Simulation summary

Q: What does r2SCAN+rVV10 give for a (1 1 1)-oriented surface of cubic TaIrSn (F4̄3m) (remark: may be polar)?
A: The surface energy is 2.37 J/m^2.

Q: What does PBEsol give for tetragonal V₅C₄ (I4/m)?
A: The B0 is 251 GPa.

Task: estimate the HSE06 result for hexagonal Pr₃HfAs₂F₇ (P6₃/mmc) (remark: 4f levels left out).
Answer: calculated minimum direct energy gap 1.35 eV

Q: What does r2SCAN+rVV10 give for NdBiTe (P4/nmm)?
A: The modulus of rigidity is 35 GPa and the elastic modulus (E) is 88 GPa.

Q: What does strained cells' levels (r2SCAN, without spin-orbit coupling) give for anti-bixbyite Mg₃N₂?
A: The valence-band deformation potential is 3.3 eV.

Q: What does HSE06 give for orthorhombic MnAs₂ (I2₁2₁2₁)?
A: The calculated band gap is 1.26 eV.

Q: What does r2SCAN+rVV10 give for a (213̄0)-oriented surface of hexagonal KGaAl₂SnP₄ (P6₃mc)?
A: The surface energy is 1.02 J/m^2.

Task: estimate the r2SCAN+U result for delafossite AgFeO2 (R-3m).
Answer: calculated band gap 1.57 eV
Measurements on it find an optical gap of 1.82 eV (3-layer polytype, powder, diffuse reflectance).

Q: What does r2SCAN+D4 give for Bi2Te (P-3m1)?
A: The ρ_calc is 8.74 g/cm^3 and the decomposition energy (negative if stable) is 80 meV atom⁻¹.

Task: estimate the r2SCAN with the gap of HSE06, with independent particles result for tetragonal Y₂Ag₇O₂Br₇Cl₂ (I4/mmm).
Answer: film extinction coefficient at 193 nm 1.16 and 193 nm refractive index (RI) of the film 2.22

Q: What does PBEsol give for orthorhombic W₃B₂ (Cmmm)?
A: The ρ_calc is 16.74 g/cm^3, the decomposition energy (negative if stable) is 24 meV atom⁻¹ and the DOS(EF) is 0.40 per eV per atom.

Task: estimate the r2SCAN+U result for orthorhombic BaCu₃O₄ (Cmmm).
Answer: enthalpy of formation -1.35 eV atom⁻¹

Task: estimate the r2SCAN+U with independent particles and r2SCAN+U's gap, at 589 nm result for ε-Fe₂O₃.
Answer: Δn at 589 nm (for hν < direct Eg) 0.054 and n at 589 nm (for ħω < direct Eg) 2.72

Task: estimate the DD-r2SCANH with spin-orbit coupling result for tetragonal rutile SnO₂.
Answer: bandgap difference (lowest direct − fundamental, DD-r2SCANH) 0.00 eV

Q: What does r2SCAN+rVV10 give for rhombohedral KScS₂ (R3̄m) (temperature: 300, grain: 20)?
A: The maximum directional lattice thermal conductivity at room temperature from the Boltzmann transport equation with r2SCAN is 7.86 W m⁻¹ K⁻¹, the mean κ_lat at room temperature with no phonon–isotope scattering (r2SCAN phonon BTE) is 6.92 W m⁻¹ K⁻¹, the four-phonon scattering rate of heat-carrying phonons normalized to their total rate at room temperature (Boltzmann equation, r2SCAN functional) is 8.2 %, the cutoff MFP giving half of the total lattice thermal conductivity at room temperature by the BTE with the r2SCAN meta-GGA is 14.5 nm, the BTE-calculated LTC along the a axis at room temperature using r2SCAN is 7.86 W m⁻¹ K⁻¹ and the lattice thermal conductivity along the b axis at room temperature (BTE, r2SCAN) is 7.86 W m⁻¹ K⁻¹.

Q: What does r2SCAN, from the Fermi surface give for tetragonal TaNb₂B₂ (P4/mbm)?
A: The average plasma frequency ωp is 4.61 eV.

Q: What does r2SCANh give for monoclinic RbHf₆(CN₂)₂F₂₁ (Cm)?
A: The net magnetization is 0.00 Bohr magnetons per atom.

Task: estimate the r2SCAN result for cubic Li₃MgPd₄Be₁₆ (P4̄3m).
Answer: enthalpy of formation -0.30 eV atom⁻¹

Q: What does Meep, on r2SCAN with the gap of HSE06 give for BaSrMg4N4 (P-3m1)?
A: The wire grid polarizer contrast ratio at 193 nm is 40.0 dB and the wire-grid polarizer transmittance at 193 nm is 26 %.

Task: estimate the AMSET without the carriers' screening of phonons (r2SCAN's bands fitted to HSE06's, with spin-orbit coupling) result for monoclinic CdSb₂ (P2₁/c).
Answer: p-type Seebeck coefficient S (10¹⁹ cm⁻³, 600 K, AMSET) 309 μV K⁻¹ and polar optical phonon scattering rate of holes in the pure crystal at 600 K 41.0 per ps

Q: What does r2SCAN+rVV10 give for chalcopyrite MgSiP₂?
A: The cell volume per atom is 20.7 Å³ per atom.
As measured, it has a volume of 20.65 Å³/atom (diffraction).

Q: What does r2SCAN give for orthorhombic Zn₄In₂As₃I₅ (Amm2)?
A: The r2SCAN high-frequency relative permittivity is 6.43.

Task: estimate the r2SCAN result for a (0 0 1)-oriented surface of orthorhombic YNiSi₂ (Cmcm) (non-spin-polarized).
Answer: surface energy 1.47 J/m^2

Task: estimate the HSE06 result for orthorhombic LaBiO₂Te (Cmcm).
Answer: calculated band gap 1.64 eV